compound & symmetry & system & lab value & method & remark & result \\
\hline
K$_5$InO$_2$S & P4/mmm & - & - & WC & - & N(E) within ~0.2 eV of E$_F$ 0.284 states/eV per atom \\
Pb$_3$SnTi$_2$O$_9$ & P4mm & - & - & DFT-PBEsol & doubtful: it relaxed to a cell whose proportions differ from the given one's by over 8% & mean atomic volume 13 Å³ per atom \\
AgAlSiS$_4$ & I$\bar{4}$ & (001) biaxial strain, ε = -0.5% & - & DFT-r2SCAN & without LO-TO splitting & top zone-centre optical mode 524 cm^-1 \\
Ca$_2$Pt$_5$AuAl$_4$ & Cmmm & -0.75% [001] uniaxial strain & - & HSE12 & - & mean atomic volume 18 Å³ per atom \\
Sr$_2$CuO$_3$ & Immm & (010) biaxial strain, ε = +1% & - & DFT-HSE06 & - & N(E) within ~0.2 eV of E$_F$ 0.090 states/eV per atom; energy relative to the unstrained structure 1.716 meV per atom; mean in-plane stress σ$_∥$ (positive = tensile) 1.858 GPa \\
Hg$_2$MgSe$_2$Te & Immm & - & - & DFT-r2SCAN & - & formation energy per atom -0.4 eV per atom \\
Mg5AsP7 & Cm & - & - & DFT-PBEsol & - & mean atomic volume 18 Å³ per atom \\
Rh2PdZn3 & P4/mmm & at 8 GPa & - & PET-OMAD-S (machine-learned potential) & - & softest optical mode frequency at q = 0 (negative if unstable) 115.2 cm^-1 \\
TaZrB$_4$ & P6/mmm & - & - & DFT-r2SCAN & - & formation energy per atom -0.9 eV per atom \\
β-Sn & I4$_1$/amd & +1.5% [110] uniaxial strain & unstrained Sn (I41/amd): band gap 0 eV (a metal, no gap) & DFT-HSE06 & - & theoretical energy gap 0.0 eV \\
ScInN2 & Cmmm & - & - & DFT-PBEsol & without LO-TO splitting & top zone-centre optical mode 548 cm^-1 \\
SnSi$_3$ & Imm2 & +0.8% [001] uniaxial strain & - & DFT-PBEsol & - & softest optical mode frequency at q = 0 (negative if unstable) 42.12 cm^-1 \\